First-principles data

We ran HSEsol on VCr (space group C2/c, monoclinic) and found that its density of states within about 0.4 eV of the Fermi level is 0.542 states/eV per atom.

When ScAgIn (space group Amm2) is calculated with r2SCAN meta-GGA, the density of states within about 0.4 eV of the Fermi level is 0.667 states/eV per atom and the highest zone-centre vibration of the computed cell is 220.6 cm⁻¹.

When YW5 (space group P2/m, monoclinic) is calculated with GAM, the density of states within about 0.4 eV of the Fermi level is 0.733 states/eV per atom.

When Ti3CrN4 (space group Pm-3m, cubic) is calculated with DFT (PBEsol), the density of states within about 0.4 eV of the Fermi level is 0.408 states/eV per atom, the spin polarisation near the Fermi level is 0.04 %, the shear modulus (Hill average) is 184.1 GPa, the Young's modulus (Hill average) is 456.6 GPa, the highest zone-centre vibration of the computed cell is 576.7 cm⁻¹ and the largest spin moment on one atom is 1.914 μB.

When MoWRh4Cu2 (space group Cmmm, orthorhombic) is calculated with DFT-LDA, the density of states within about 0.4 eV of the Fermi level is 0.575 states/eV per atom.

We ran AM05 on Nb8MoW (space group P-1) and found that its density of states within about 0.4 eV of the Fermi level is 1.126 states/eV per atom.

We ran HISS on AuNiAgIn (space group F222, orthorhombic) and found that its density of states within about 0.4 eV of the Fermi level is 0.295 states/eV per atom and its highest zone-centre vibration of the computed cell is 192.1 cm⁻¹.

When CaGe2As2 (space group C2/m, monoclinic) is calculated with SCAN+rVV10, the density of states within about 0.4 eV of the Fermi level is 0.081 states/eV per atom.

We ran r2SCAN meta-GGA on Au8MnCu3 (space group C2/m) and found that its density of states within about 0.4 eV of the Fermi level is 0.304 states/eV per atom, its spin polarisation near the Fermi level is -7.80 %, its highest zone-centre vibration of the computed cell is 218.8 cm⁻¹ and its largest spin moment on one atom is 4.288 μB.

When Ta2ZrN3 (space group P6_3/mmc, hexagonal) is calculated with HSE06 hybrid DFT, the density of states within about 0.4 eV of the Fermi level is 0.282 states/eV per atom.

When Lu4Pt4AlGa (space group C2/m, monoclinic) is calculated with MS-B86bl, the density of states within about 0.4 eV of the Fermi level is 0.591 states/eV per atom.

When SrCaRu2SiGe (space group P4mm, tetragonal) is calculated with vdW-DF3-opt2, the density of states within about 0.4 eV of the Fermi level is 0.456 states/eV per atom and the energy of mixing from SrCaRu2Ge2 and SrCaRu2Si2 in the P4mm structure is -4.517 meV/atom.

We ran AM05 on La3Ni2Au2 (space group C2/m, monoclinic) and found that its density of states within about 0.4 eV of the Fermi level is 0.741 states/eV per atom.

In experiments on Pd (Fm-3m), the plasma energy is 6.5 eV (crystalline, Drude fit) and the plasma energy is 5.46 eV (Drude fit by eye to infrared optical constants). We ran DFT (PBEsol) on hexagonal close-packed Pd and found that its density of states within about 0.4 eV of the Fermi level is 1.881 states/eV per atom, its Drude plasma energy (mean over directions) is 6.747 eV, its Drude plasma energy (along c) is 6.641 eV, its resistivity times mean free path, ρλ (mean over directions) is 4.040 10⁻¹⁶ Ω m², its resistivity times mean free path, ρλ (in the basal plane) is 3.770 10⁻¹⁶ Ω m² and its resistivity times mean free path, ρλ (along c) is 4.713 10⁻¹⁶ Ω m².

We ran HSE06 hybrid DFT on MgLaCuZn (space group Imm2, orthorhombic) and found that its density of states within about 0.4 eV of the Fermi level is 0.460 states/eV per atom.

When Hf4IrAg (space group P4/mmm) is calculated with BLYP, the density of states within about 0.4 eV of the Fermi level is 0.597 states/eV per atom.

We ran DFT-LDA on VIrRh2 (space group P4/mmm, tetragonal) and found that its density of states within about 0.4 eV of the Fermi level is 0.722 states/eV per atom.

We ran r2SCAN+rVV10 on Co2Ni3Cu (space group P4/mmm, tetragonal) and found that its density of states within about 0.4 eV of the Fermi level is 0.811 states/eV per atom, its spin polarisation near the Fermi level is -65.94 % and its largest spin moment on one atom is 1.983 μB.

We ran DFT (PBEsol) on FeBiO4 (space group Cmmm, orthorhombic) and found that its density of states within about 0.4 eV of the Fermi level is 0.453 states/eV per atom, its spin polarisation near the Fermi level is -42.20 % and its largest spin moment on one atom is 2.186 μB.

We ran DFT-LDA on CoSn4 (space group Ccce, orthorhombic) and found that its density of states within about 0.4 eV of the Fermi level is 0.432 states/eV per atom.

When Ti3AsN2 (space group P6_3/mmc, hexagonal) (with the lattice vectors of Ti3AuN2) is calculated with r2SCAN-L (remark: doubtful: the average over energy may be far from the value at the Fermi level itself, and can even change the other way), the density of states within about 0.4 eV of the Fermi level is 0.651 states/eV per atom.

When In3Au6BiSb2 (space group P1, triclinic) is calculated with DFT (PBEsol), the density of states within about 0.4 eV of the Fermi level is 0.376 states/eV per atom, the highest zone-centre vibration of the computed cell is 138.5 cm⁻¹ and the energy of mixing from InAu2Sb and InAu2Bi in the Pm structure is 2.051 meV/atom.

We ran r2SCAN meta-GGA on Rh2CuSi (space group Immm) and found that its density of states within about 0.4 eV of the Fermi level is 0.421 states/eV per atom.

Measurements on MgV2O4 (Fd-3m) find an ordered moment of 0.47 μB (for V, the component along c, at a low temperature, by neutron diffraction, on a single crystal). When magnesiocoulsonite (MgV2O4) (ε = +1.6% along [001], all other strain components zero) is calculated with PBEsol+SOC (remark: not the ground state), the density of states within about 0.4 eV of the Fermi level is 0.648 states/eV per atom, the largest spin moment on one atom is 1.765 μB and the largest orbital moment on one atom, in size is 0.040 μB.

We ran r2SCAN meta-GGA on TaPd3Si2 (space group P4/mmm, tetragonal) and found that its density of states within about 0.4 eV of the Fermi level is 0.584 states/eV per atom and its highest zone-centre vibration of the computed cell is 282.6 cm⁻¹.

We ran DFT (PBEsol) on ScPdAg (space group Fmm2, orthorhombic) and found that its density of states within about 0.4 eV of the Fermi level is 0.549 states/eV per atom and its highest zone-centre vibration of the computed cell is 243.6 cm⁻¹.

When Y2Au2Te (space group Amm2, orthorhombic) is calculated with HSE06 hybrid DFT, the density of states within about 0.4 eV of the Fermi level is 0.623 states/eV per atom.

We ran BLYP on Sc2PdAuAg2 (space group Amm2, orthorhombic) and found that its density of states within about 0.4 eV of the Fermi level is 0.474 states/eV per atom.

We ran r2SCAN meta-GGA on MgAgSe2O6 (space group C2/m, monoclinic) and found that its density of states within about 0.4 eV of the Fermi level is 0.211 states/eV per atom.

We ran r2SCAN+SOC on LaSc2Ga3 (space group P4/mmm, tetragonal) and found that its density of states within about 0.4 eV of the Fermi level is 0.533 states/eV per atom.

We ran r2SCAN+rVV10 on VNi2 (space group Cmcm, orthorhombic) (with the lattice vectors of NbNi2) and found that its density of states within about 0.4 eV of the Fermi level is 0.830 states/eV per atom.

We ran r2SCAN+rVV10 on Ti2MnFePt4 (space group Cmmm, orthorhombic) and found that its density of states within about 0.4 eV of the Fermi level is 0.612 states/eV per atom, its spin polarisation near the Fermi level is -39.56 %, its largest spin moment on one atom is 3.901 μB and its energy of mixing from TiFePt2 and TiMnPt2 in the I4/mmm structure is 5.729 meV/atom.